{"formula": "BiMgF₇", "sg": "C2/c", "xc": "DFT (r2SCAN)", "computed minimum vertical gap between the valence and conduction bands [eV]": 2.28}
{"formula": "InAlO3", "sg": "C2/m", "xc": "hybrid DFT (HSE06)", "computed minimum vertical gap between the valence and conduction bands [eV]": 4.45}
{"formula": "LiCuO₂", "sg": "I4₁/a", "xc": "HSEsol", "computed minimum vertical gap between the valence and conduction bands [eV]": 2.55, "mass density [g/cm³]": 4.79, "energy relative to competing phases [meV atom⁻¹]": 72}
{"formula": "NaBa₄TlBi₄", "sg": "I222", "xc": "hybrid DFT (HSE06)", "computed minimum vertical gap between the valence and conduction bands [eV]": 0.55}
{"formula": "KCuS", "sg": "Pnma", "xc": "hybrid DFT (HSE06)", "computed minimum vertical gap between the valence and conduction bands [eV]": 2.92}
{"formula": "Sr₂MgO₂Cl₂", "sg": "C2/m", "xc": "hybrid DFT (HSE06)", "computed minimum vertical gap between the valence and conduction bands [eV]": 5.28}
{"formula": "Cs₂BeTe₂", "sg": "Ibam", "xc": "hybrid DFT (HSE06)", "computed minimum vertical gap between the valence and conduction bands [eV]": 3.32}
{"formula": "Ba₂BiTaO₆", "sg": "R-3", "xc": "hybrid DFT (HSE06)", "computed minimum vertical gap between the valence and conduction bands [eV]": 3.64, "mass density [g/cm³]": 8.05, "energy relative to competing phases [meV atom⁻¹]": 25, "measured": "Ba2BiTaO6 (R-3): band gap = 3.2 eV (film, 40 nm, optical absorption)"}
{"formula": "Rb₂BeP₂", "sg": "Cmc2₁", "xc": "hybrid DFT (HSE06)", "computed minimum vertical gap between the valence and conduction bands [eV]": 2.14}
{"formula": "Ca₄HfN₄", "sg": "P-1", "xc": "DFT (PBE)", "computed minimum vertical gap between the valence and conduction bands [eV]": 1.32}
{"formula": "CdF₂", "sg": "I4₁/amd", "xc": "r2SCAN+D4", "computed minimum vertical gap between the valence and conduction bands [eV]": 4.34, "measured": "CdF2 (Fm-3m): smallest direct gap = 8.7 eV"}
{"formula": "Cs₂Ag₂F₁₁", "sg": "Cm", "xc": "DFT (r2SCAN)", "computed minimum vertical gap between the valence and conduction bands [eV]": 1.43}
{"formula": "BaTa₂O₆", "sg": "P-31m", "xc": "DFT (PBE)", "computed minimum vertical gap between the valence and conduction bands [eV]": 4.44, "measured": "BaTa2O6 (tetragonal, P4/mbm): band gap = 3.8 eV"}
{"formula": "Tl₂Hg₃Se₄", "sg": "Pbcn", "xc": "hybrid DFT (HSE06)", "computed minimum vertical gap between the valence and conduction bands [eV]": 1.57, "measured": "Tl2Hg3Se4 (C2/c): optical gap = 1.57 eV (at an unstated temperature)"}
{"formula": "NbSiSeBr₇", "sg": "C2", "case": "non-spin-polarized", "xc": "r2SCAN+D4", "computed minimum vertical gap between the valence and conduction bands [eV]": 1.78}
{"formula": "ilmenite-type MnSnO₃", "xc": "r2SCAN+rVV10", "computed minimum vertical gap between the valence and conduction bands [eV]": 0.97}
{"formula": "Ba4Co2O3(PO4)2", "sg": "R-3m", "xc": "r2SCAN+U", "computed minimum vertical gap between the valence and conduction bands [eV]": 3.13}
{"formula": "CsTiBO₄", "sg": "F-43m", "xc": "hybrid DFT (HSE06)", "computed minimum vertical gap between the valence and conduction bands [eV]": 5.88, "mass density [g/cm³]": 3.89, "energy relative to competing phases [meV atom⁻¹]": 30}
{"formula": "rhombohedral BaTiO₃", "xc": "r2SCANh", "computed minimum vertical gap between the valence and conduction bands [eV]": 4.10, "mass density [g/cm³]": 5.99, "energy relative to competing phases [meV atom⁻¹]": -40, "measured": "BaTiO3 (P4mm): density = 6 g/cm³ (300 K); BaTiO3 (tetragonal, P4mm): smallest direct gap = 3.05 eV (single crystal, 298 K, from k^2 extrapolation, optical absorption edge)"}
{"formula": "Cu₂N₂IBr", "sg": "Pmn2₁", "xc": "hybrid DFT (HSE06)", "computed minimum vertical gap between the valence and conduction bands [eV]": 2.80}
{"formula": "CaThF₆", "sg": "P2₁/m", "xc": "hybrid DFT (HSE06)", "computed minimum vertical gap between the valence and conduction bands [eV]": 9.29}
{"formula": "LiAgSe", "sg": "P-43m", "xc": "hybrid DFT (HSE06)", "computed minimum vertical gap between the valence and conduction bands [eV]": 1.64}
{"formula": "cubic Na₃Bi", "xc": "hybrid DFT (HSE06)", "computed minimum vertical gap between the valence and conduction bands [eV]": 0.12, "measured": "Na3Bi (P63/mmc): band gap = 0.3 eV (film, 2 layers, 5 K, scanning tunnelling spectroscopy)"}
{"formula": "Pb2As2O7", "sg": "C2/m", "xc": "hybrid DFT (HSE06)", "computed minimum vertical gap between the valence and conduction bands [eV]": 3.75, "computed band gap including spin-orbit coupling [eV]": 3.44, "mass density [g/cm³]": 6.09, "energy relative to competing phases [meV atom⁻¹]": 28, "measured": "Pb2As2O7 (phase not stated): density = 6.85 g/cm³ (given as specific gravity)"}